With rev-vdW-DF2, we obtain for PtB (R-3m) a mean atomic volume of 11.6 Å3/atom. In experiments on PtB (P63/mmc), the volume is 9.91 Å³/atom (diffraction).
With PET-OMat-S+D3(BJ) (machine-learned potential), we obtain for BaScAuTe3 (Cmcm) (-1.6% biaxial strain in the (001) plane) a mean atomic volume of 28.7 Å3/atom.
Calculations on rhombohedral LaPdCuZn intermetallic (R3m) ((0001) biaxial strain, ε = -1.5%) with r²SCAN+rVV10 yield a mean atomic volume of 19.5 Å3/atom.
Calculations on tetragonal calcium scandium telluride (CaSc₂Te₄) (I422) with AM05 yield a mean atomic volume of 32.7 Å3/atom.
With OFR2, we obtain for hexagonal scandium ruthenium sulfide (Sc₆RuS₂) (P-62m) a mean atomic volume of 18.6 Å3/atom.
With PET-OMat-S (machine-learned potential), we obtain for MgTi2O4 (Fd-3m) (-2.4% biaxial strain in the (111) plane) a mean atomic volume of 10.9 Å3/atom.
Calculations on Pb4ZnSe3Te2 (R-3m) with r²SCAN+rVV10 yield a mean atomic volume of 28.6 Å3/atom.
Calculations on NaLiV2Se3S (C2/m) (-1.5% biaxial strain in the (001) plane) with MACE-MPA-0 (machine-learned potential) yield a mean atomic volume of 18.1 Å3/atom.